First-principles data

Task: estimate the DFT-PBE result for the NbP (11-20) surface in P-6m2 (slab thickness = 10.0 Å).
Answer: mean nearest-neighbor separation 2.503 Å, slab thickness between the outermost nuclei 8.313 Å and separation of the closest pair of atoms 2.452 Å

Q: What does DFT-HSE06 give for the BiF3 (100) surface in Pnma (slab thickness = 9.8 Å)?
A: The ionisation energy is 8.76 eV.

Q: What does RPBE give for the (11-20) surface of RbAsF6 in R-3 (11.7 Å film) (remark: doubtful: it includes the strain energy of another functional's geometry)?
A: The E_surf is 0.03 J m-2.

Q: What does DFT-PBEsol give for the hexagonal Laves phase Be2Fe (10-10) surface (slab thickness = 3.6 Å)?
A: The vacuum work function is 4.87 eV.

In experiments on ZrS3 (P21/m), the optical gap is 2.2 eV (ZrSe3 type, optical absorption).
Task: estimate the DFT (LDA) result for ZrS3 in P2_1/m.
Answer: theoretical band-gap energy 0.83 eV

Task: estimate the DFT-HSE06 result for the neutral Sr vacancy in ordered Ba0.75Sr0.25S in Pm-3m (cell size N_atoms = 32) (remark: doubtful: the step to a band edge, which was taken from another method's bands, may not hold here).
Answer: theoretical energy of the lowest unoccupied state relative to the highest occupied state 0.168 eV

Task: estimate the DFT-PBEsol result for Zr5CN4 in R-3m.
Answer: DOS within ~0.4 eV of E_F 0.285 states/eV per atom

As measured, ZnTe (P63mc) has a band gap of 2.3 eV (nanostructure, micro-photoluminescence of single nanowires at room temperature).
Q: What does WC give for wurtzite ZnTe in P63mc?
A: The theoretical band-gap energy is 1.01 eV.